Calculated properties

We ran HSE06 on Pb2Hg2Zn3Te7 (R3m) (on the lattice of Cd2Hg2Zn3Te7) and found that its calculated VBM–CBM gap is 0.93 eV.
We ran RS-DDH on BaNbO₆Ta (Cm, #8) (uniaxially strained by -0.75% along [001]) and found that its calculated VBM–CBM gap is 6.01 eV.
We ran r2SCAN on AlRu₂Sc₃ (P4/mmm, #123) and found that its calculated VBM–CBM gap is 0.00 eV.
When Ag₂MgSe₄Sn (P4̄2m, #111) (uniaxially strained by -1.5% along [001]) is calculated with LDA, the calculated VBM–CBM gap is 0.00 eV.
When GaInN₄Sc₂ (Amm2, #38) ([100] axis strained by -3.6%, remaining dimensions unchanged) is calculated with PBE0, the calculated VBM–CBM gap is 3.23 eV.
We ran HSE06 on InGa5As6 (P3m1) and found that its calculated VBM–CBM gap is 0.84 eV.
We ran LDA on Ca₃Cl₂IIn₃S₃ (Cm, #8) and found that its calculated VBM–CBM gap is 1.89 eV.
We ran TPSSh on alpha-PbO2-type germanium dioxide (Pbcn, #60) and found that its calculated VBM–CBM gap is 3.32 eV. In the lab, GeO2 (rutile, P42/mnm) shows a band gap of 4.68 eV (10 K, optical absorption).
When CSe₂Ta₂ (R3̄m, #166) is calculated with HSE06+D3(BJ), the calculated VBM–CBM gap is 0.00 eV.
When InPtTiZn (F4̄3m, #216) (at the lattice parameters of TiNiZnIn) is calculated with SCAN, the calculated VBM–CBM gap is 0.00 eV.
When O₃PtZn (R3c, #161) is calculated with B3PW91, the calculated VBM–CBM gap is 2.64 eV.
When HfGeO4 (I-4m2) is calculated with HSE06, the calculated VBM–CBM gap is 4.74 eV.
When SnCl2 (P212121) (on the lattice of GeCl2) is calculated with rVV10, the calculated VBM–CBM gap is 2.44 eV. In the lab, unstrained SnCl2 (Pnma) shows a band gap of 3.9 eV (300 K, diffuse reflectance).
We ran r2SCAN on AsIn₄NSb₂ (Cm, #8) and found that its calculated VBM–CBM gap is 0.00 eV.
We ran HSE06 on AgPd₂Sr₂ (C2/m, #12) and found that its calculated VBM–CBM gap is 0.00 eV.
When BaCaLi₂Sb₂ (P3̄m1, #164) is calculated with HSE06, the calculated VBM–CBM gap is 0.77 eV.
When orthorhombic nickel germanide (uniaxially strained by +2% along [001]) is calculated with HSE06, the calculated VBM–CBM gap is 0.00 eV.
We ran PBE0 on AgCuNa₂Te₂ (P6̄m2, #187) and found that its calculated VBM–CBM gap is 1.84 eV.
When InS₃Si (P3̄1m, #162) ((0001) in-plane biaxial strain of +0.5%) is calculated with LDA, the calculated VBM–CBM gap is 1.04 eV.
We ran LC-ωPBE on SiSe2 (I-42d) and found that its calculated VBM–CBM gap is 8.16 eV. In the lab, SiSe2 (phase not stated) shows a band gap of 2.4 eV.
We ran PBEsol+DMFT on MnTaTe₄ (P2/m, #10) and found that its calculated VBM–CBM gap is 0.00 eV.
We ran HSE06 on Ag₂Ca₄CoCuN₂ (I4/mmm, #139) (at the lattice parameters of Sr₄CoCuAg₂N₂) and found that its calculated VBM–CBM gap is 0.00 eV.
When CaLi₂Na₂P₂ (R3̄m, #166) (uniaxially strained by -1.6% along [11̄00]) is calculated with HSE06, the calculated VBM–CBM gap is 1.83 eV.
We ran PBEsol on Mg2SiO4 (Fd-3m) (+3% biaxial strain in the (110) plane, other dimensions held) and found that its calculated VBM–CBM gap is 4.20 eV. In experiments on unstrained Mg2SiO4 (forsterite, Pnma), the band gap is 8.8 eV.
When CaI₆MgRb₂ (Pm, #6) is calculated with HISS, the calculated VBM–CBM gap is 4.36 eV.
We ran HSE06 on Ge₂HfO₈Sn (C2/m, #12) and found that its calculated VBM–CBM gap is 3.73 eV.
We ran PBEsol on TaCo2Al (Fm-3m) (-2.25% biaxial strain in the (001) plane) and found that its calculated VBM–CBM gap is 0.00 eV.
We ran BLYP on AsGa₃Sb₂ (P3m1, #156) and found that its calculated VBM–CBM gap is 0.00 eV.
We ran PBE0+SOC on PdRb₂S₂ (Immm, #71) (uniaxially strained by -0.5% along [100]) and found that its calculated VBM–CBM gap is 2.97 eV.
We ran DD-RSH-CAM on B₃N₆NaSr₄ (Im3̄m, #229) and found that its calculated VBM–CBM gap is 3.94 eV.
We ran PBEsol on AlIn₄P₄Sb (P1, #1) and found that its calculated VBM–CBM gap is 0.70 eV.
When AgAuC₂Ir₂Lu₄ (I4/mmm, #139) is calculated with HISS, the calculated VBM–CBM gap is 0.00 eV.